Calculated properties

compound; symmetry; system; functional; result; experiment
SiSn; F-43m; -; PBEsol; calculated smallest direct gap 0.628 eV; -
monoclinic C10H8I2N2Ni; C2/c; -; r2SCAN+rVV10; calculated band gap 1.44 eV; -
SrLaAsSe; C2; -; PBEsol; volume 29.4 Å³/atom; -
Cl; Cmce; -; LDA; volume 21.5 Å³/atom; volume 29.12 Å³/atom (160 K, diffraction)
tetragonal Zr8W; I4/mmm; under biaxial strain of -0.5% in the (001) plane; r2SCAN; "density of states within about 0.2 eV of the Fermi level 1.548 states/eV per atom; energy relative to the unstrained cell 0.279 meV/atom; mean in-plane stress, positive in tension -0.415 GPa"; -
rhombohedral SbGaSeTe2; R3m; pressurized to 2 GPa; LDA; volume 25.3 Å³/atom; -
hexagonal K2NaP; P63/mmc; -; BLYP+D3(BJ); volume 27.9 Å³/atom; -
trigonal Ga4N2AsSb; P3m1; -; PBEsol; calculated band gap 0.00 eV; -